1. Cs2KIrH6 [Fm-3m], (110) surface, 12.4 Å film: HSE electron affinity 1.3 eV
2. Al5WNbTi [P4/mmm, #123]: r²SCAN-L density of states within about 0.4 eV of the Fermi level 0.551 states/eV per atom
3. BaTiS4 [C2/c]: HSE12 calculated band gap 2.5 eV
4. In3Pd4Hf [I4/mmm, #139]: SevenNet-0 (machine-learned potential) (remark: doubtful: it relaxed to a cell whose proportions differ from the given one's by over 8%) elastic constant C44 39.93 GPa, Poisson's ratio (Hill average) 0.431, longitudinal speed of sound in a polycrystal 3.752 km/s, transverse speed of sound in a polycrystal 1.308 km/s, elastic Debye temperature 168.8 K
5. Al8V4Sc [I4/mmm, #139], neutral vanadium monovacancy (v(V)), 26-atom cell: mTASK density of states within about 0.4 eV of the Fermi level 0.579 states/eV per atom
6. MgYPdAg [F-43m], (110) surface, 12.0 Å film: HSE (remark: doubtful: it includes the strain energy of another functional's geometry) surface energy 0.9 J/m²
7. Al4GaAs2Sb3(1 0 0) [I-4m2, #119], 6.3 Å film: HSE calculated smallest direct gap 0.918 eV
8. ilmenite-type lithium metaniobate [R-3, #148], Ta atom occupying a Li lattice site (Ta(Li)), 1 in 8: GGA-PBEsol substitution energy 2.1 eV
9. Ag6Al5 [Cm], Pb substituting for Al (next to 4 Ag and 8 Al), 1 in 15: HSEsol density of states within about 0.4 eV of the Fermi level 0.269 states/eV per atom
10. Zn3AuNiRhZr3 [P3, #143], neutral antisite Au on the Zr sublattice (Au(Zr)), 27-atom cell: r²SCAN mean outward shift of the defect site's first shell of neighbours -0.019 Å, largest shift of a host atom 0.217 Å
11. NiAl2O4 [I41/amd], Sn substituting for Ni, 1 in 4: GGA-PBEsol substitution energy -0.3 eV
12. lanthanum oxide bromide(1 0 1) [P4/nmm, #129], 14.3 Å film: r²SCAN electron affinity 0.8 eV
13. D019 Ir3W, Fe atom occupying a W lattice site (Fe(W)), 1 in 6: GGA-PBEsol lattice constant a 5.477 Å, lattice constant c 4.380 Å, mean distance from the doped site to its 12 nearest neighbours 2.723 Å, change in volume per atom -0.764 %
14. AuCs5As2 [R-3m, #166]: r²SCAN+SOC (remark: doubtful: it includes the strain energy of another functional's geometry) formation energy -0.5 eV per atom
15. tantalum disulphide, N atom occupying a S lattice site (N(S)) in a sheet, 4.17% N: HSE density of states within about 0.4 eV of the Fermi level 0.215 states/eV per atom
16. α-beryllium monoxide: HSE calculated widest gap near the Fermi level 9.533 eV, calculated gap between filled and empty levels 9.533 eV; vs experiment: band gap 10.6 eV (wurtzite)
17. tungsten hemiboride [I4/mcm, #140], P atom occupying a B lattice site (P(B)), 1 in 8: r²SCAN substitution energy 0.9 eV
18. V7Ti6 [R-3m, #166], neutral Ti monovacancy (v(Ti)) (15-fold site), 52-atom cell: r²SCAN density of states within about 0.4 eV of the Fermi level 1.663 states/eV per atom
19. In2CuAsS2(1 0 0) [I-4m2, #119], 8.1 Å film: HSE12 ionization energy 5.4 eV
20. Zr5HfN5(1 0 0) [C2/m, #12], 4.8 Å film: r²SCAN+SOC work function 2.9 eV
21. LiBa2ReN4 [P21/m]: HSE lattice constant a 6.524 Å, lattice constant b 5.986 Å, lattice constant c 7.511 Å, β of the conventional cell 110.0 °; vs experiment: a = 6.51, b = 5.989, c = 7.374 Å (single crystal, single-crystal X-ray diffraction, on the paper's own axes)
22. Ti2Ag [I4/mmm], Cd substituting for Ti, 25% Cd: r²SCAN lattice constant a 2.914 Å, lattice constant c 12.36 Å, mean distance from the doped site to its 12 nearest neighbours 2.912 Å, change in volume per atom 2.394 %
23. Ni3Pd4VGe4 [P-4m2, #115]: r²SCAN density of states within about 0.4 eV of the Fermi level 0.412 states/eV per atom, spin polarisation near the Fermi level -14.43 %, largest spin moment on one atom 1.795 μB
24. W2CaB6 [Immm, #71], neutral antisite Ca on the W sublattice (Ca(W)), 27-atom cell, from the pure elements: rMS-RPBEl (remark: doubtful: it includes the strain energy of another functional's geometry) formation energy 4.2 eV
25. Pb2STe [P1], P substituting for S (site 2 of 3), 1 in 6: r²SCAN calculated widest gap near the Fermi level 0.680 eV, calculated gap between filled and empty levels 0.000 eV
26. Ta3Nb2Ge [Cmmm]: rev-vdW-DF2 calculated band gap 0.0 eV
27. MnSb2 [Pa-3]: r²SCAN volume 24 Å³ per atom
28. Cu4PdSc [F-43m, #216]: LDA calculated band gap 0.0 eV
29. TaAu3SeS3 [R3m, #160]: r²SCAN hole mass (harmonic mean over directions) 0.583 m_e, shear modulus (Hill average) 18.13 GPa, Young's modulus (Hill average) 46.61 GPa, energy of mixing from Au3TaSe4 and Au3TaS4 in the P-43m structure -3.596 meV/atom, Poisson's ratio (Hill average) 0.285, longitudinal speed of sound in a polycrystal 2.853 km/s
30. Ni2RhTe6(10-10) [P-31m, #162], 11.6 Å film: vdW-DF3-opt1 (remark: doubtful: the cells may differ in a second way, such as a distortion that only some of them made, so their differences needn't come from the stated change) work function 5.1 eV
31. Pd3Sn [I4/mmm], (100) surface, 8.1 Å film: HSEsol work function 4.7 eV
32. PtMgTe [F-43m, #216]: r²SCAN lattice constant a 6.350 Å